Q: What does DFT (r2SCAN) give for Mn2Si (space group Cmcm, No. 63)?
A: The average volume per atom is 12.8 Å³/atom.

Q: What does hybrid DFT (HSE06) give for La12AuNb3O28 (space group Pm)?
A: The average volume per atom is 15.0 Å³/atom.

Task: estimate the DFT (r2SCAN) result for the TlTaO4 (010) surface (space group P2/c, No. 13).
Answer: IP 7.08 eV

Experimentally, SrIn2P2 (P63/mmc) has a volume of 25.86 Å³/atom (90 K, diffraction).
Q: What does r²SCAN+rVV10 give for SrIn2P2 (space group P6_3/mmc, No. 194)?
A: The average volume per atom is 26.1 Å³/atom.

Task: estimate the DFT (r2SCAN) result for LuMn2SiN (space group Cmcm, No. 63).
Answer: average volume per atom 13.7 Å³/atom

Q: What does DFT (r2SCAN) give for MoIrPt2 (space group I4/mmm, No. 139)?
A: The shear elastic modulus is 134 GPa and the modulus of elasticity is 350 GPa.

Q: What does DFT (r2SCAN) give for Mn5Ru6Sb5 (space group I-4, No. 82)?
A: The average volume per atom is 17.7 Å³/atom.

Q: What does DFT (r2SCAN) give for Ta2Co3Ga (space group P6_3/mmc, No. 194)?
A: The Fermi velocity (RMS average) is 2.51 10⁵ m/s, the plasma frequency along the a axis is 2.34 eV, the Drude plasma frequency for E ∥ b is 2.34 eV and the unscreened plasma frequency along c is 3.69 eV.